First-principles data

MACE-MPA-0 (machine-learned potential) predicts that TaNbO4 (Cmmm) (at 10 GPa) has an average volume per atom of 12 A^3/atom.

PBEsol gives K2AgTaS4 (Fddd) an average volume per atom of 27 A^3/atom. Experimentally, it has a volume of 27.69 Å³/atom (diffraction).

PBE predicts that Nb4TiCN4 (R3m) (at 7.5 GPa) has an average volume per atom of 10 A^3/atom.

PBEsol predicts that TlF (Fm-3m) has an average volume per atom of 21 A^3/atom. Measurements on TlF (Pma2) find a volume of 21.63 Å³/atom (diffraction).

PBEsol predicts that Ga3AlN4 (P-43m) has an average volume per atom of 11 A^3/atom.

MACE-MPA-0 (machine-learned potential) predicts that Al2AsPO8 (I-4) has an average volume per atom of 17 A^3/atom.

r2SCAN predicts that CaPbHfTiO6 (Pm) (at 6 GPa) (remark: doubtful: the cells may differ in a second way, such as a distortion that only some of them made, so their differences needn't come from the stated change) has an average volume per atom of 12 A^3/atom.

MACE-MPA-0+D3(BJ) (machine-learned potential) predicts that Hf3ZrO8 (Amm2) (+0.8% biaxial strain in the (001) plane) has an average volume per atom of 11 A^3/atom.

MS2 gives Ga2CS (R3m) an average volume per atom of 16 A^3/atom.

r²SCAN+rVV10 predicts that ε-FeSi (P213) (+1% biaxial strain in the (111) plane) has an average volume per atom of 11 A^3/atom.

PBEsol gives SnSi4Ge5 (I-4m2) (-1% uniaxial strain along [001]) an average volume per atom of 22 A^3/atom.

SevenNet-l3i5 (machine-learned potential) predicts that MnFeCo3Ni3 (P-4m2) has an average volume per atom of 11 A^3/atom.

MACE-MPA-0 (machine-learned potential) predicts that HfZr4WN6 (Pm) has an average volume per atom of 12 A^3/atom.

PBEsol gives LaAuGe (P63mc) an average volume per atom of 23 A^3/atom. As measured, LaAuGe (P63mc) has a volume of 23.45 Å³/atom (diffraction).

PBEsol gives NiAuAg6In4 (Cm) (-1% biaxial strain in the (010) plane) an average volume per atom of 18 A^3/atom.

Tersoff (force field) gives SiGe (P3m1) an average volume per atom of 21 A^3/atom.